First-principles data

crystal; space group; system; theory; remark; result; experiment
Ca2Au2Ga3Al; Cm; at 8 GPa; HLE17; -; calculated band gap 0.00 eV; -
Fe7Pb intermetallic; I4/mmm; -; PBEsol; -; "polycrystalline transverse sound velocity 2.629 km/s; Debye temperature from elastic constants 378.4 K"; -
cesium lutetium fluoride (Cs3LuF6); Fm-3m; -; SCAN+rVV10; -; atomic volume 23.2 Å³ per atom; -
Tl4Sb3PS4; Cm; -; PET-OMat-S (machine-learned potential); -; formation energy -0.16 eV atom⁻¹; -
GePb6C6Sn; R3m; -; LAK; doubtful: it includes the strain energy of another functional's geometry; formation energy 1.27 eV atom⁻¹; -
ScIr2Cd; Fm-3m; -; PET-MAD-S 1.6 (machine-learned potential); -; "G_Hill 80.01 GPa; isotropic Young's modulus in the Voigt–Reuss–Hill (VRH) scheme 208.0 GPa; C11 241.7 GPa; C12 139.1 GPa; C44 107.8 GPa; ν_H 0.300"; -
rubidium zinc sulfide (Rb2ZnS2); Ibam; -; HSE06; -; calculated band gap 3.64 eV; -
LaZn5; F-43m; -; HSE06; -; calculated band gap 0.00 eV; -
strontium yttrium oxide (Sr2YO3); P-3m1; P3m1 order with 33% unlike pairs; HSE06; -; electronic DOS in a window of about ±0.4 eV centered on the Fermi energy 0.206 states/eV per atom; -
barium manganese germanide (BaMn2Ge2); I4/mmm; -; WC; -; net magnetic moment μ 0.87 μB/atom; -
orthorhombic antiperovskite Ca3SiO; Pnma; -2.25% uniaxial strain along [100]; HSE06; -; calculated band gap 0.58 eV; unstrained Ca3SiO (Pnma): band gap = 0.87 eV (powder, diffuse reflectance)
GaBPAs; R3m; +1.2% biaxial strain in the (0001) plane; PBEsol; without LO-TO splitting; top zone-centre optical mode 711 cm⁻¹; -
AlB2-type BaGa2; P6/mmm; -; PBEsol+SOC; -; "electronic DOS in a window of about ±0.2 eV centered on the Fermi energy 0.675 states/eV per atom; average v_F 2.922 10⁵ m/s"; -
ZrNbSe3Te; Pm; -3% biaxial strain in the (001) plane; MS-PBEl; -; electronic DOS in a window of about ±0.4 eV centered on the Fermi energy 0.470 states/eV per atom; -
barium iridium nitride (Ba2IrN6); Fm-3m; -; HSE06; -; softest optical mode frequency at q = 0 (negative if unstable) -680.6 cm⁻¹; -
LuCo intermetallic; Cmcm; -; r2SCAN; -; "ρ_calc 10.53 g cm⁻³; average nearest-neighbour interatomic distance 2.507 angstrom; length of lattice vector a 3.971 angstrom; b lattice parameter 9.860 angstrom; c-axis lattice parameter 3.768 angstrom; ⟨d⟩ from the Lu site to its 7 NNs 2.865 angstrom"; -